Crystal, Space group, Case, experimental value, Functional, Remark, Result
cubic perovskite CaSnO3, Pm-3m, -, -, HSE06@PBE, -, calculated smallest direct gap 4.589 eV
cubic spinel cadmium dichromium tetraoxide, -, spins ferromagnetic, CdCr2O4 (Fd-3m): volume 11.34 Å³/atom (diffraction), DFT (r2SCAN), -, mean atomic volume 12 A^3/atom
CGe₃Si₃Sn, Cm, "-2.25% biaxial strain in the (001) plane, other dimensions held", -, DFT (PBE), -, avg. in-plane stress (+ = tension) -4.800 GPa
LaNiO₃, R-3c, -, -, revPBE, -, D(E) averaged from about 0.2 eV below to about 0.2 eV above EF 0.433 states/eV per atom
Cl₂Li₅N, R-3m, at 3 GPa, -, DFT (PBEsol), -, softest optical mode frequency at q = 0 (negative if unstable) 120.0 cm-1
In₃LaNi, Pm-3m, -, -, DFT (PBE), -, net spin moment 0.0 Bohr magnetons per atom
In₈SSe₅Te₂, -, "isolated sheet, -3% uniaxial strain in its plane, at right angles to a shortest lattice vector", -, PBE+D3(BJ), -, hole conductivity effective mass (directional harmonic mean) 0.586 m_e
C₁₄GeSi, Imm2, +1.5% biaxial strain in the (100) plane, -, DFT (PBE), -, cell parameter a 5.356 angstrom; cell length b 5.539 angstrom; length of lattice vector c 7.884 angstrom; mass per unit volume 3.817 g cm⁻³; average nearest-neighbor distance 1.613 angstrom; minimum first-shell distance around Si 1.766 angstrom
Pb2SiO4, I4/mmm, -, Pb2SiO4 (phase not stated): formation enthalpy -1363.1 kJ/mol (298 K), DFT (PBE), -, enthalpy of formation -1.6 eV per atom
HfSTe₃W, P3m1, -, -, rVV10, -, mass per unit volume 8.199 g cm⁻³; average nearest-neighbor distance 2.747 angstrom; cell parameter a 3.619 angstrom; length of lattice vector c 13.88 angstrom; ⟨d⟩ from the Hf site to its 6 NNs 2.881 angstrom
ScLuO3, P3m1, -, -, B3LYP, -, calculated smallest direct gap 6.043 eV
CdZnPt2F12, P-1, -3% biaxial strain in the (001) plane, -, SevenNet-0+D3(BJ) (machine-learned potential), -, mean atomic volume 13 A^3/atom
TiRhPdSn, F-43m, at 15 GPa, -, DFT (PBEsol), -, mean atomic volume 15 A^3/atom
FeCoB, Ima2, -, -, DFT (r2SCAN), doubtful: it includes the strain energy of another functional's geometry, enthalpy of formation -0.2 eV per atom
CdSiSb2, P4/mmm, -, -, rSCAN, -, D(E) averaged from about 0.2 eV below to about 0.2 eV above EF 0.451 states/eV per atom
germanium carbide, P3m1, -, -, GFN1-xTB (tight binding), -, mean atomic volume 12 A^3/atom
Bi₂Sc₂Se₃Te₃, Cm, -, -, PBE+D3(BJ), -, average electron effective mass 0.43 m_e
cubic cesium hexaiodozirconate, -, +1.6% biaxial strain in the (001) plane, -, DFT (PBEsol), -, ε∞ (isotropic average) 4.694; orientationally averaged refractive index in the long-wavelength limit 2.167
Ba₂O₆RuTa, P4/mmm, -, -, DFT (PBE), -, net spin moment 0.1 Bohr magnetons per atom
AlIn₃NSb₃, Pmm2, -, -, DFT (PBE), -, mass per unit volume 5.418 g cm⁻³; average nearest-neighbor distance 2.585 angstrom; cell parameter a 4.302 angstrom; cell length b 4.356 angstrom; length of lattice vector c 12.28 angstrom; ⟨d⟩ from the N site to its 4 NNs 2.366 angstrom
O₄SiSn, Cmmm, at 8 GPa, -, MACE-MPA-0+D3(BJ) (machine-learned potential), -, softest optical mode frequency at q = 0 (negative if unstable) 109.2 cm-1
GeSn₇, P-43m, +0.8% uniaxial strain along [110], -, DFT (r2SCAN), -, "D(E) averaged from about 0.2 eV below to about 0.2 eV above EF 0.056 states/eV per atom; E_strained − E_unstrained 0.416 meV per atom; σ (uniaxial, tension positive) 0.537 GPa"
O₈Ta₃Ti, P2/m, -, -, DFT (PBE), doubtful: it includes the strain energy of another functional's geometry, enthalpy of formation -2.7 eV per atom
CoFe, Pm-3m, on the lattice of FePd, "unstrained Fe0.5Co0.5 (alloy): ordered moment 2.9 μB (for Fe, neutron diffraction)", WC, -, D(E) averaged from about 0.2 eV below to about 0.2 eV above EF 0.663 states/eV per atom; avg. Fermi velocity vF 3.722 10⁵ m/s; spin polarisation in the vicinity of the Fermi level -48.51 %; maximum site-projected spin moment 3.025 μ_B
Be, P63/mmc, +0.8% biaxial strain in the (0001) plane, -, optB86b-vdW, without LO-TO splitting, highest optical phonon frequency at Γ 681 cm-1
Sn4SiGe5, R3m, -, -, DFT (PBEsol), -, enthalpy of formation 0.1 eV per atom
GeO₄Si, P6₃, at 6 GPa, -, DFT (r2SCAN), -, hole conductivity effective mass (directional harmonic mean) 1.937 m_e
SSeSn, Cc, -, -, DFT (r2SCAN), -, mean atomic volume 31 A^3/atom
vanadium(III) nitride, P4/nmm, -, -, DFT (PBE), -, density of states at the Fermi level 0.779 states/eV per atom; avg. Fermi velocity vF 4.476 10⁵ m/s
Mo₃W, P2/m, -2.4% uniaxial strain along [001], -, EAM (force field), -, "E_strained − E_unstrained 10.26 meV per atom; σ (uniaxial, tension positive) -8.681 GPa"
AgC₂ZnZr, I-4m2, at 1.5 GPa, -, DFT (PBE), -, D(E) averaged from about 0.2 eV below to about 0.2 eV above EF 0.434 states/eV per atom
MoNbPt₄Si₆, Pm, -0.5% uniaxial strain along [010], -, MACE-MPA-0 (machine-learned potential), -, mean atomic volume 15 A^3/atom